## hexagonal ReMo₃S₈ (No. 187), -1.5% uniaxial strain along [1-100]
PBE+D3(BJ) results
unit-cell parameter a: 3.112 Å
c lattice constant: 24.08 Å
crystal density: 5.958 g/cc
mean nearest-neighbour distance: 2.389 Å
d_min(S–first shell): 2.387 Å
longest S–neighbour distance in the first coordination sphere: 2.403 Å

## trigonal WNb₂CN₂ (No. 156), -0.8% uniaxial strain along [0001]
PBE results
unit-cell parameter a: 2.953 Å
c lattice constant: 8.571 Å
crystal density: 10.51 g/cc
mean nearest-neighbour distance: 2.202 Å
d_min(Nb–first shell): 2.210 Å
longest Nb–neighbour distance in the first coordination sphere: 2.271 Å

## orthorhombic AgIrRu₂ (No. 25), -1% biaxial strain in the (001) plane
PBEsol results
unit-cell parameter a: 2.686 Å
lattice parameter b: 17.53 Å
c lattice constant: 4.817 Å
crystal density: 14.71 g/cc
mean nearest-neighbour distance: 2.622 Å
d_min(Ru–first shell): 2.573 Å

## orthorhombic Al₃Pt₅ (No. 55)
PBEsol results
unit-cell parameter a: 5.411 Å
lattice parameter b: 10.76 Å
c lattice constant: 3.954 Å
crystal density: 15.24 g/cc
mean nearest-neighbour distance: 2.575 Å
d_min(Pt–first shell): 2.536 Å
measured: a = 5.417, b = 10.704, c = 3.956 Å (Ge3Rh5 type, powder XRD with LaB6 standard, on the paper's own axes), density = 15.342 g/cm³ (X-ray)

## rhombohedral Co₉WTa₂ (No. 160)
PBEsol results
unit-cell parameter a: 5.069 Å
c lattice constant: 18.42 Å
crystal density: 13.08 g/cc
mean nearest-neighbour distance: 2.451 Å
d_min(Ta–first shell): 2.535 Å
longest Ta–neighbour distance in the first coordination sphere: 2.584 Å

## orthorhombic Pd₅Pt₅Ba₂ (No. 65)
PBEsol results
unit-cell parameter a: 5.423 Å
lattice parameter b: 9.455 Å
c lattice constant: 8.749 Å
crystal density: 13.19 g/cc
mean nearest-neighbour distance: 2.766 Å
d_min(Pd–first shell): 2.687 Å

## monoclinic Sn₅Ge₇ (No. 5), +1.5% biaxial strain in the (010) plane
r2SCAN results
unit-cell parameter a: 9.030 Å
lattice parameter b: 8.880 Å
c lattice constant: 7.655 Å
crystal density: 5.962 g/cc
mean nearest-neighbour distance: 2.598 Å
d_min(Sn–first shell): 2.679 Å

## trigonal SnSi₃ (No. 164)
PBEsol results
unit-cell parameter a: 4.014 Å
c lattice constant: 13.35 Å
crystal density: 3.619 g/cc
mean nearest-neighbour distance: 2.416 Å

## Ta2NbVC3 (R3m)
PBEsol results
unit-cell parameter a: 3.079 Å
c lattice constant: 29.63 Å
crystal density: 11.09 g/cc
mean nearest-neighbour distance: 2.141 Å
d_min(V–first shell): 2.028 Å
longest V–neighbour distance in the first coordination sphere: 2.028 Å

## wurtzite beryllium telluride
PBEsol results
unit-cell parameter a: 3.953 Å
c lattice constant: 6.528 Å
crystal density: 5.135 g/cc
mean nearest-neighbour distance: 2.427 Å
measured: BeTe (F-43m): density = 5.09 g/cm³

## cubic InCa₃ (No. 225)
PBEsol results
unit-cell parameter a: 7.929 Å
crystal density: 3.132 g/cc
mean nearest-neighbour distance: 3.433 Å
d_min(In–first shell): 3.433 Å
longest In–neighbour distance in the first coordination sphere: 3.433 Å
measured: a = 7.86 Å (Fe3Al type (D0_3))

## trigonal Ga₅InAs₅Sb (No. 156), +2.4% biaxial strain in the (0001) plane
r2SCAN results
unit-cell parameter a: 4.200 Å
c lattice constant: 20.19 Å
crystal density: 5.166 g/cc
mean nearest-neighbour distance: 2.505 Å
d_min(In–first shell): 2.608 Å
longest In–neighbour distance in the first coordination sphere: 2.653 Å